First-principles data

crystal  space group  case  functional  remark  theoretical smallest direct gap [eV]  experiment
trigonal Al₅InP₆  P31m, no. 157  -  HSE06@PBE  -  2.953  -
trigonal BaAlGeH  P3m1, no. 156  -  HSE06@PBE  -  1.696  -
orthorhombic Ga₂AlSbAs₂  Imm2, no. 44  -  HSE06@PBE  -  0.914  -
tetragonal Ca₃HgO₄  P4/mmm, no. 123  -  LDA  doubtful: the gap is so narrow that the bands may be crossed or inverted  0.961  -
tetragonal ordered Ba₀.₅Ca₀.₅TiO₃  P4/mmm, no. 123  +0.5% biaxial strain in the (001) plane  HSE06+D3(BJ)  -  3.554  -
trigonal ordered In₀.₅Al₀.₅As₀.₅P₀.₅  P3m1, no. 156  -  PBE  -  0.639  -
tetragonal hafnium dioxide  -  -0.5% biaxial strain in the (001) plane  PBE  -  4.660  unstrained HfO2 (monoclinic, P21/c): smallest direct gap = 5.61 eV (powder, 300 K, diffuse reflectance)
cubic perovskite potassium niobium oxide  -  -  GW (G₀W₀@PBE)  -  3.095  -